Mg$_3$N$_2$ (magnesium nitride) in P6$_3$/mmc, (10$\bar{1}$0) surface plane, 12.0 Å thick layer / hybrid DFT (HSE06) / calculated VBM–CBM gap 1.26 eV [expt.: bulk Mg3N2 (Ia-3): band gap = 2.8 eV]
Si2CGe in Fmm2 / DFT (r2SCAN) / calculated VBM–CBM gap 0.00 eV